Simulation summary

Q: What does r²SCAN give for TiMoInC (P6₃mc, hexagonal)?
A: The incompressibility is 163 GPa.

Task: estimate the MACE-MPA-0 (machine-learned potential) result for PbBi₂HfO₆ (R3, rhombohedral) (same cell size and shape as CaBi₂HfO₆).
Answer: incompressibility 95 GPa

Q: What does PBEsol give for TiCu3 (Pm-3m) (on the lattice of TiPd3)?
A: The incompressibility is 78 GPa.

Q: What does PET-MAD-S 1.6 (machine-learned potential) give for As3N5 (C2/c)?
A: The incompressibility is 88 GPa.

When CrSi2 (P6222) is measured, the bulk modulus is 172 GPa (single crystal).
Task: estimate the r²SCAN result for CrSi₂ (P4/mmm, tetragonal) (remark: not the ground state).
Answer: incompressibility 161 GPa

Task: estimate the PET-OMat-S (machine-learned potential) result for Co₄Pt₃Ni₃ (P3m1, trigonal).
Answer: incompressibility 207 GPa

As measured, CuAlO2 (R-3m) has a bulk modulus of 200 GPa (high-pressure X-ray diffraction).
Task: estimate the MACE-MPA-0 (machine-learned potential) result for CuAlO2 (C2) (remark: doubtful).
Answer: incompressibility 132 GPa

Task: estimate the PBEsol result for ZnInPSe (R3m, rhombohedral).
Answer: incompressibility 65 GPa